Calculated properties

Measurements on TiH2 (I4/mmm) find a volume of 7.25 Å³/atom (diffraction). r²SCAN, at 300 K with vibrations gives ε-TiH₂ (space group I4/mmm, tetragonal) a mean atomic volume at T = 300 K (r²SCAN, lattice vibrations included) of 7.34 A^3/atom.
r²SCAN+rVV10 predicts that Na₅O₂Cl (space group I4/mcm, tetragonal) has a cell volume per atom of 16.5 A^3/atom.
DFT (r2SCAN) predicts that YSc₃Ge₄ (space group Pmm2, orthorhombic) has a calculated band gap Eg of 0.00 eV.
DFT (r2SCAN) gives Tc₂RuC (space group P6̄m2, hexagonal) an enthalpy of formation of -0.04 eV atom⁻¹.
DFT (r2SCAN) gives PdAu (space group R3̄m, rhombohedral) a ρ of 15.56 g cm⁻³, an energy relative to the most stable decomposition products of 37 meV per atom, an E_coh of 3.84 eV atom⁻¹ and a density of states at the Fermi level of 0.57 per eV per atom.
a learned potential, which relaxed it where DFT didn't gives Ba₂Pd₃Ag (space group P6₃/mmc, hexagonal) an equilibrium volume predicted by a machine-learned interatomic potential of 21.79 A^3/atom, an energy of formation from structural optimisation using only a machine-learning force field of -0.520 eV atom⁻¹ and a MLIP hull distance at the MLIP-optimized geometry of 38 meV per atom.
a calculation of effective masses (r²SCAN on HSE06+D3's structure, without spin-orbit coupling) gives InTeI (space group P2₁/c, monoclinic) an average effective mass of holes of 0.87 m_e, a DOS effective mass of electrons mde of 0.98 m_e, a smallest principal value of the conduction-band effective mass tensor of 0.39 m_e, a maximum directional electron effective mass of 2.86 m_e, a splitting between the lowest and next conduction bands at the conduction band minimum of 0.16 eV and a hole density-of-states effective mass of 1.12 m_e.
r²SCAN+rVV10 predicts that LiLaS2 (space group R-3m) has a total (electronic + ionic) dielectric constant of 22.2.
DFT (PBEsol) predicts that Ti₇C (space group R3m, rhombohedral) has a ρ(300 K) of 69.6 μΩ-cm.
r²SCAN+rVV10 predicts that Y₅I₈ (space group C2/m, monoclinic) has a ρ of 5.04 g cm⁻³, an energy relative to the most stable decomposition products of 56 meV per atom, an E_coh of 3.89 eV atom⁻¹ and a density of states at the Fermi level of 0.30 per eV per atom.
DFT (r2SCAN) gives MgPd3H (space group Pm-3m) a highest Γ-point phonon frequency without LO–TO splitting of 421 1/cm, a lowest optical phonon frequency of 119 1/cm and a frequency ω for in-phase motion of hydrogen and its periodic copies of 411 1/cm.
As measured, ZnS (phase not stated) has a hole mass of 0.58 m_e. DFT (r2SCAN) predicts that 8H-ZnS has a highest hole effective mass in any crystal direction of 1.29 m_e, an energy separation between the highest and second-highest valence bands at the VBM k-point of 0.00 eV, a minimum energy separation to the next conduction band for states near the CBM of 0.43 eV, a minimum splitting between the top two valence bands near the VBM of 0.00 eV, an averaged effective mass of the heavier carrier type (electron or hole) of 1.13 m_e and a ratio of the larger to the smaller of the average electron and hole effective masses of 5.50.